Computed values

formula  space group  system  method  remark  result  expt.
Al2SeS  -  Sb-on-Se substitution (Sb_Se) in a sheet, 1 in 9  r2SCAN meta-GGA  -  maximum site-projected spin moment 0.234 μB  -
ferroelectric LiTaO3  R3c  -  DFT (PBE)  -  ρ_calc 7.225 g/cm^3; ⟨dNN⟩ 1.956 angstrom; a-axis length 5.193 angstrom; unit cell dimension c 13.93 angstrom; mean Ta–neighbor distance (3 nearest neighbors) 1.929 angstrom  density 7.45 g/cm³ (3m, single crystal), a = 5.154, c = 13.781 Å (single crystal, 298 K, congruent composition)
MgScSe2I  I-4m2  neutral I vacancy, 25-atom cell  DFT (PBEsol)  -  theoretical maximum gap around the Fermi energy 1.687 eV; theoretical HOMO-LUMO energy gap ΔEHL 0.000 eV  -
PtPdTe4(001) surface  #14  6.6 Å film  DFT (PBEsol)  -  surface energy σ 0.35 J m-2  -
iron palladium  #194  -  MEAM (force field)  -  Hill-averaged shear modulus GH 48.43 GPa; VRH Young's modulus 132.9 GPa; second-order elastic constant C11 286.0 GPa; second-order elastic constant C12 160.9 GPa; second-order elastic constant C13 124.6 GPa; second-order elastic constant C33 206.4 GPa  -
Zn4SeS3  #215  In-on-Zn substitution (In_Zn), 1 in 16  r2SCAN meta-GGA  -  net magnetic moment of the simulation cell (spin only) 0.926 μB; maximum site-projected spin moment 0.166 μB  -
Sn2SiGe3N8  #6  -  r2SCAN meta-GGA  -  cell volume per atom 13.1 Å3/atom  -
ScInAl2N4  #10  -  r2SCAN meta-GGA  doubtful: it includes the strain energy of another functional's geometry  formation enthalpy -1.11 eV atom⁻¹  -
GaAlS3  C2/m  (100) surface, 7.6 Å film  HSE06@PBE  -  EA 5.09 eV  -
Zr2CN  #166  Nb-on-Zr substitution (Nb_Zr), 1 in 14  r2SCAN meta-GGA  -  a-axis length 3.277 angstrom; unit cell dimension c 16.09 angstrom; average nearest-neighbor distance at the 6-coordinate dopant site 2.294 angstrom; relative variation of the volume per atom -0.973 %  -
W2GeSi3  Amm2  (010) surface, 6.9 Å film  DFT (PBE)  -  surface energy σ 2.06 J m-2  -
rock-salt HfC  Fm-3m  (110) surface, 9.7 Å film  DFT (PBE)  -  work function Φ 3.45 eV  HfC (Fm-3m): work function 3.4 eV
CsRbGa2S4(100) surface  #5  7.1 Å film  SevenNet-0+D3(BJ) (machine-learned potential)  -  surface energy σ 0.24 J m-2  -
GaAlSb2  #156  -  DFT (PBEsol)  -  a-axis length 4.341 angstrom; unit cell dimension c 21.21 angstrom  -
MoSSe  #186  two-dimensional crystal, 1 layer  SevenNet-l3i5+D3(BJ) (machine-learned potential)  -  formation enthalpy -0.74 eV atom⁻¹  -
PtNi3Al4(110) surface  #123  10.2 Å film  WC  -  work function Φ 4.70 eV  -
AlGaP2  Cm  -  WC  -  cell volume per atom 20.6 Å3/atom  -
NbMo3S8  #25  In-on-Mo substitution (In_Mo) (site 1 of 3), 1 in 6  PET-OMat-S (machine-learned potential)  doubtful: it includes the strain energy of another functional's geometry  substitutional energy 4.46 eV  -
Ti2Nb2CN3  #139  W-on-Nb substitution (W_Nb), 1 in 8  DFT (PBEsol)  -  DOS near EF (about ±0.4 eV) 0.443 states/eV per atom  -
aluminum antimonide  -  -  DFT-LDA  -  theoretical maximum gap around the Fermi energy 1.114 eV; theoretical HOMO-LUMO energy gap ΔEHL 1.114 eV  band gap 1.62 eV (zincblende)
In3AsSb2(010) surface  #44  13.5 Å film  PET-MAD-S 1.6 (machine-learned potential)  -  surface energy σ 0.45 J m-2  -
La2Al3Ru  #166  -  PET-OMat-S (machine-learned potential)  -  S-wave velocity of the polycrystalline material 2.381 km/s; Debye temperature from elastic constants 287.2 K  -
K4Cl3Br  R-3m  neutral Cl vacancy (site 2 of 2), under +1% of biaxial strain in the (0001) plane ({111} on the underlying cubic axes), 32-atom cell  DFT (PBEsol)  doubtful  net magnetic moment of the simulation cell (spin only) 1 μB  -
ThGe2  Cmcm  (001) surface, 9.9 Å film  r2SCAN+SOC  doubtful  DOS near EF (about ±0.2 eV) 0.477 states/eV per atom  -
Li3In(110) surface  #225  7.0 Å film  WC  -  theoretical VBM–CBM gap 0.00 eV  -
Mg3CdO4  #221  neutral antisite Mg on the Cd sublattice (Mg_Cd), 32-atom cell  DFT (PBEsol)  -  avg. 1NN radial relaxation around the defect (+ outward, − inward) -0.116 angstrom; largest displacement magnitude among host-lattice atoms 0.116 angstrom  -
B27 titanium monosilicide(010) surface  -  3.6 Å film  DFT (PBE)  -  DOS near EF (about ±0.2 eV) 0.812 states/eV per atom  -
VTiGe2(100) surface  #71  3.6 Å film  PET-MAD-S 1.6 (machine-learned potential)  -  surface energy σ 1.77 J m-2  -
Bi2Te3  R-3m  sheet, 3 layers  LDA (VWN)  -  theoretical Eg (direct) 0.414 eV  bulk Bi2Te3 (R-3m): smallest direct gap 0.18 eV
γ′-TaCo3  -  -  PET-MAD-S 1.6 (machine-learned potential)  -  cell volume per atom 11.7 Å3/atom  volume 12.36 Å³/atom (diffraction)
MnCoAlSi(110) surface  #216  4.0 Å film  DFT (PBEsol)  doubtful  ⟨dNN⟩ 2.377 angstrom; film thickness measured between the outermost atomic centers 2.571 angstrom; smallest interatomic separation 2.326 angstrom  -
CuInSSe(11-20) surface  #156  6.0 Å film  MS2  doubtful: it includes the strain energy of another functional's geometry  surface energy σ 0.28 J m-2  -